Crystal  Space group  Case  Functional  Calculated E_gap [eV]  experiment
orthorhombic aluminium oxide (Al2O3)  Cmc2_1, no. 36  +3% (001) biaxial strain, out-of-plane dimension fixed  HSE06  5.63  unstrained Al2O3 (R-3c): band gap = 8.8 eV
rhombohedral BiGa3Te6  R3m, no. 160  -  HSE06  0.00  -
Be2SnGeAs4  I-4  +2% biaxial strain in the (001) plane  GLLB-SC  1.09  -
orthorhombic scandium orthovanadate (ScVO4)  Cmcm, no. 63  -  LDA  2.93  ScVO4 (I41/amd): optical gap = 3.49 eV (77 K, lowest band of the luminescence excitation spectrum)